With PBEsol, we obtain for Sr3CdIn6O12Te (space group No. 160) (remark: doubtful) a one-third of the trace of the high-frequency dielectric tensor of 3.854 and a static refractive index n(0) averaged over directions of 1.963. Calculations on MoW2N6 (space group No. 21) (at 1 GPa) with PBEsol (remark: doubtful) yield a one-third of the trace of the high-frequency dielectric tensor of 11.82 and a static refractive index n(0) averaged over directions of 3.438. With PBEsol, we obtain for LiBO2 (space group I-42d) a one-third of the trace of the high-frequency dielectric tensor of 2.966, a static refractive index n(0) averaged over directions of 1.722 and a birefringence n_∥ − n_⊥ relative to the optic axis of 0.022. Calculations on PbMgCd2TeSSe2 (space group P1) with EV93 yield a one-third of the trace of the high-frequency dielectric tensor of 6.421 and a static refractive index n(0) averaged over directions of 2.534. With PBEsol, we obtain for La2O2S (space group No. 58) a one-third of the trace of the high-frequency dielectric tensor of 5.815 and a static refractive index n(0) averaged over directions of 2.412. As measured, La2O2S (P-3m1) has an electronic permittivity of 4.67 and a refractive index of 2.21. Calculations on Hg2SiSeS3 (space group No. 1) with PBEsol (remark: doubtful) yield a one-third of the trace of the high-frequency dielectric tensor of 8.315 and a static refractive index n(0) averaged over directions of 2.884. With PBEsol, we obtain for rocksalt SrO (space group No. 225) a one-third of the trace of the high-frequency dielectric tensor of 3.868, a static refractive index n(0) averaged over directions of 1.967 and a birefringence n_∥ − n_⊥ relative to the optic axis of 0.000. Experiment gives SrO (Fm-3m) an electronic permittivity of 3.31 (square of refractive index, labelled sodium D line) and a refractive index of 1.87 (rock-salt, at 589 nm). With r2SCAN+D3(BJ)-ATM, we obtain for CdZn3Se3Te (space group No. 160) (remark: doubtful) a one-third of the trace of the high-frequency dielectric tensor of 6.870 and a static refractive index n(0) averaged over directions of 2.621. Calculations on NaCu3O2 (space group No. 164) with PBEsol (remark: doubtful) yield a one-third of the trace of the high-frequency dielectric tensor of 6.252 and a static refractive index n(0) averaged over directions of 2.501. Calculations on SnPbSi2O8 (space group No. 35) with PBEsol (remark: doubtful) yield a one-third of the trace of the high-frequency dielectric tensor of 4.933 and a static refractive index n(0) averaged over directions of 2.221. With PBEsol, we obtain for trigonal silver dicyanamide (AgC2N3) (+2.25% shear strain between [0001] and [11-20]) a one-third of the trace of the high-frequency dielectric tensor of 4.024 and a static refractive index n(0) averaged over directions of 2.006. With PBEsol, we obtain for HfTiSn2C4 (space group No. 156) (remark: doubtful) a one-third of the trace of the high-frequency dielectric tensor of 12.24 and a static refractive index n(0) averaged over directions of 3.498. Calculations on LaAsO4 (space group I41/amd) (on the lattice of InAsO4) with r2SCAN+D4 yield a one-third of the trace of the high-frequency dielectric tensor of 3.563, a static refractive index n(0) averaged over directions of 1.888 and a birefringence n_∥ − n_⊥ relative to the optic axis of 0.038. With PBEsol, we obtain for Y2ScInN4 (space group No. 47) (remark: doubtful) a one-third of the trace of the high-frequency dielectric tensor of 11.25 and a static refractive index n(0) averaged over directions of 3.354. Calculations on CsK2Cu3As2 (space group R-3m) (at 2 GPa) with r2SCAN (remark: doubtful) yield a one-third of the trace of the high-frequency dielectric tensor of 7.501 and a static refractive index n(0) averaged over directions of 2.739. Calculations on Ga4Se7S (space group P1) with PBEsol (remark: doubtful) yield a one-third of the trace of the high-frequency dielectric tensor of 10.56 and a static refractive index n(0) averaged over directions of 3.250.